Simulation summary

DFT (r2SCAN) predicts that ordered Si0.5Ge0.5 (I-4m2, No. 119) has a volume of 16.9 Å3/atom.
When SrAg2Si2 (I4/mmm) is measured, the volume is 20.11 Å³/atom (diffraction). revPBE gives SrAg2Si2 (I4/mmm) a volume of 21.1 Å3/atom.
SevenNet-l3i5 (machine-learned potential) gives In2Ga3P5 (R3m) a volume of 23.0 Å3/atom.
DFT-PBE predicts that TiTaNbIr9 (P4mm, No. 99) has a volume of 14.9 Å3/atom.
PET-MAD-S 1.6 (machine-learned potential) gives Zr2MoCN2 (P3m1, No. 156) a volume of 11.7 Å3/atom.
DFT (r2SCAN) predicts that orthorhombic LiInSe2 has a volume of 26.4 Å3/atom.
PBE+D3(BJ) gives BiSb3Te6 (C2/m, No. 12) a volume of 32.0 Å3/atom.
DFT (LDA) gives TiMoN (I-4m2, No. 119) (uniaxial [001] strain of -1%) a volume of 11.4 Å3/atom.
MACE-MPA-0 (machine-learned potential) predicts that Ru7Rh (Amm2, No. 38) has a volume of 13.9 Å3/atom.
Measurements on CO2 (Pa-3) at ambient pressure find a volume of 14.82 Å³/atom (150 K, diffraction). AM05 gives CO2 (P6_222, No. 180) (P = 6 GPa) a volume of 7.9 Å3/atom.
DFT (r2SCAN) gives Hg2ZnTe3 (I-4m2, No. 119) a volume of 33.1 Å3/atom.
DFT-PBEsol gives MgMo4Al (C2/m, No. 12) (+1.2% biaxial strain parallel to (001)) a volume of 16.1 Å3/atom.
PET-OMat-S (machine-learned potential) gives SrZrSe3 (P6_3/mmc, No. 194) (P = 0.5 GPa) a volume of 27.4 Å3/atom.
DFT-PBEsol predicts that V2Ir3Cu3 (P-4m2, No. 115) (P = 5 GPa) has a volume of 12.6 Å3/atom.
DFT (r2SCAN) gives KRbCd2O3 (R-3m) (at 1 GPa) a volume of 25.3 Å3/atom.
DFT (r2SCAN) predicts that pyrochlore Bi2Sn2O7 (Fd-3m) has a volume of 13.6 Å3/atom.
GFN1-xTB (tight binding) predicts that ordered Ge0.875Si0.125 (C2/m, No. 12) has a volume of 24.0 Å3/atom.
DFT-PBE gives RuNiCu2 (Cm, No. 8) (+2% biaxial strain parallel to (100)) a volume of 12.6 Å3/atom.
DFT-PBEsol gives Cu4AlSi (P-6m2) a volume of 12.2 Å3/atom.
DFT-PBE predicts that ordered Sc0.75In0.25N (Pm-3m, No. 221) (-2.4% biaxial strain parallel to (001)) has a volume of 11.6 Å3/atom.
PBE+U predicts that Gd3Nd2Sb3 (P63/mcm) has a volume of 29.7 Å3/atom.
rigid-ion Morse (force field) gives Zr2TiSiO8 (I-4m2, No. 119) (-1% biaxial strain parallel to (001)) a volume of 11.5 Å3/atom.
DFT-PBEsol predicts that Ti2W5 (Fmmm, No. 69) (uniaxial [100] strain of +1%) has a volume of 15.7 Å3/atom.
Measurements on unstrained HfO2 (P21/c) find a volume of 11.53 Å³/atom (diffraction). DFT-PBE predicts that cotunnite HfO2 (Pnma) (-0.75% biaxial strain in the (100) plane) has a volume of 9.9 Å3/atom.
SevenNet-0 (machine-learned potential) gives Al3P2As (P3m1, No. 156) (+1.6% biaxial strain parallel to (0001)) a volume of 22.1 Å3/atom.
DFT-PBE predicts that Sb2Ga2N3As (Cm, No. 8) has a volume of 20.1 Å3/atom.
PET-OMAD-S+D3(BJ) (machine-learned potential) gives AgInCl4 (C2/m) a volume of 23.3 Å3/atom.
As measured, CaSi2 (P-3m1) has a volume of 22.25 Å³/atom (diffraction). PET-OMAD-S (machine-learned potential) predicts that AlB2-type CaSi2 (P6/mmm, No. 191) has a volume of 19.8 Å3/atom.
GFN1-xTB (tight binding) gives Co2NiSi6 (I4/mmm, No. 139) (+2% biaxial strain parallel to (001)) a volume of 14.2 Å3/atom.
DFT-PBEsol gives Ag2Cu3Al3 (C2/m, No. 12) (P = 6 GPa) a volume of 13.5 Å3/atom.
As measured, unstrained GaN (P63mc) has a volume of 11.52 Å³/atom (diffraction). DFT-PBEsol gives beta-GaN (+2.4% biaxial strain parallel to (001)) a volume of 11.6 Å3/atom.
DFT (LDA) predicts that Li2InPb (Fm-3m, No. 225) has a volume of 19.4 Å3/atom.